In2Sb2Te5 (P-3m1) by r2SCAN+rVV10 -> ρ 5.95 g/cm^3, energy relative to the most stable decomposition products 16 meV per atom, cohesive energy 2.84 eV/atom
2H-GaSb by HSE06 with spin-orbit coupling -> calculated energy band gap 0.48 eV [lab value: GaSb (P63mc): band gap = 0.84 eV (nanostructure, monochromated valence EELS onset)]
PdSiO2 (P63/mmc, no. 194) by r2SCAN -> ρ 5.16 g/cm^3, energy relative to the most stable decomposition products 546 meV per atom, cohesive energy 5.33 eV/atom, electronic density of states at the Fermi level N(E_F) 0.40 per eV per atom
LaNiP2 (Pnma, no. 62) by r2SCAN -> rigidity modulus 46 GPa, modulus of elasticity in tension 120 GPa
AgBi8Cu7O8Se2S6 (Pm, no. 6) by r2SCAN+rVV10 -> volume 16.5 Å³/atom
NOF3 (R3m, no. 160) by the Bethe-Salpeter equation for an X-ray absorption spectrum (on r2SCAN's bands) -> BSE-calculated cross-section σ at the first peak of the fluorine K-edge NEXAFS spectrum 4.48 Mb
Al2WO6 (P42/mnm, no. 136) by r2SCAN -> volume 9.6 Å³/atom
Na2SnS3 (C2/m, no. 12) by r2SCAN+rVV10 -> volume 20.9 Å³/atom
ordered CdTe0.8S0.2 (R3m, no. 160) by r2SCAN+rVV10 -> formation enthalpy -0.54 eV/atom
Mg6Pd3Sn (P4/mmm, no. 123) by r2SCAN -> intrinsic resistivity at 300 K 9.7 μΩ·cm
Au2InGaTe4 (Pccm) by r2SCAN's bands fitted to HSE06's (with spin-orbit coupling) -> HSE06 band gap of the underlying bands, including spin–orbit coupling 1.16 eV
AuZn2InSb8 (P21, no. 4) by r2SCAN -> ρ 5.98 g/cm^3, energy relative to the most stable decomposition products 47 meV per atom, cohesive energy 2.49 eV/atom
Pb3HfO8 (C2/m, no. 12) by HSE06 -> formation enthalpy -1.44 eV/atom
MgZnNi3O8 (R-3m, no. 166) by r2SCAN+U -> formation enthalpy -1.24 eV/atom
SiC (P-3m1, no. 164) by HSE06 -> calculated minimum vertical gap between the valence and conduction bands 3.67 eV, ρ 3.19 g/cm^3, energy relative to the most stable decomposition products 96 meV per atom [lab value: SiC (3C, F-43m): smallest direct gap = 6.0 eV (298 K); SiC (phase not stated): density = 3.217 g/cm³ (298 K)]
Sc2TiB4N (R-3m, no. 166) by a learned potential, at 300 K with vibrations, on a structure that the potential relaxed and DFT didn't -> volume at room temperature from a machine-learned potential including vibrational effects 9.80 Å³/atom